Simulation summary

We ran vdW-DF-C09 on β-GaAlO3 (space group C2/m) and found that its theoretical smallest direct gap is 2.966 eV. In the lab, GaAlO3 (alloy, R-3c) shows a band gap of 6.45 eV (film, XPS energy-loss onset).

When In6AlAs7 (space group I-4m2) is calculated with LDA, the volume per atom is 27 Å³ per atom.